Simulation summary

crystal  symmetry  system  theory  remark  result  lab value
YPtSn  P6₃mc  -  PBEsol  without LO-TO splitting  top optical phonon 187 cm-1  -
ferroelectric LiTaO₃  -  (0001) biaxial strain, ε_∥ = +4.5%, ε_⊥ = 0  HSE06  -  theoretical smallest direct gap 5.093 eV  unstrained LiTaO3 (R3c): smallest direct gap 4.9 eV (298 K)
CdZn₃O₄  P-4m2  -  PBEsol  -  elastic constant C33 160.8 GPa; elastic constant C44 43.74 GPa; Poisson's ratio (Hill average) 0.393; longitudinal speed of sound in a polycrystal 5.366 km/s; transverse speed of sound in a polycrystal 2.251 km/s; elastic Debye temperature 324.7 K  -
Ba₂La₂O₂Se₃  C2/m  -  SevenNet-0 (machine-learned potential)  -  volume 28.6 Å³/atom  -
BaSi₂  C2/m  -  vdW-DF-C09  -  theoretical band gap 0.00 eV  BaSi2 (orthorhombic BaSi2 type, Pnma): band gap 1.3 eV (300 K, indirect)
Zr6PtAl2  P-62m  -  r2SCAN  -  density 6.991 g/cm³; mean distance to the nearest neighbour 2.861 Å; lattice constant a 8.007 Å; lattice constant c 3.407 Å; mean distance from the Zr site to its first shell of neighbours 3.171 Å  -
Sr3Ti2SnO9  P-3m1  -  r²SCAN+rVV10  -  volume 12.3 Å³/atom  -
anatase TiO₂  I4₁/amd  (001) biaxial strain, ε_∥ = +1.6%, ε_⊥ = 0  PBEsol  -  theoretical band gap 2.00 eV  unstrained TiO2 (anatase, I41/amd): band gap 3.2 eV (bulk value)
CaPtSiGe₂  I4mm  biaxial ε_∥ = +1.2%, (110) plane  PBEsol  -  density of states within about 0.2 eV of the Fermi level 0.321 states/eV per atom; energy relative to the unstrained cell 2.119 meV/atom; mean in-plane stress, positive in tension 1.550 GPa  -
InGa5P5Sb  P3m1  -  r²SCAN+SOC  -  volume 22.5 Å³/atom  -
CuAl  P4/mmm  -  PBEsol  without LO-TO splitting  top optical phonon 262 cm-1  -
BaCaN₁₂  Pm  -  HSEsol+SOC  -  mean electron mass 1.44 m_e  -
LiO  P42/mmc  -  r2SCAN  -  energy of formation -1.15 eV/atom  Li2O2 (P63/mmc): formation enthalpy -634.3 kJ/mol, or -1.644 eV/atom (298.15 K)
AuIn₃Sb₂Te₂  P-4m2  -  SevenNet-0 (machine-learned potential)  without LO-TO splitting  top optical phonon 156 cm-1  -
beta-Ti3Au  Pm-3n  -  LAK  -  volume 17.0 Å³/atom  volume 16.54 Å³/atom (diffraction)
Cd₂ZnSSe₂  P3m1  -  r2SCAN  -  lowest optical phonon at the zone centre (negative if imaginary) 31.73 cm⁻¹  -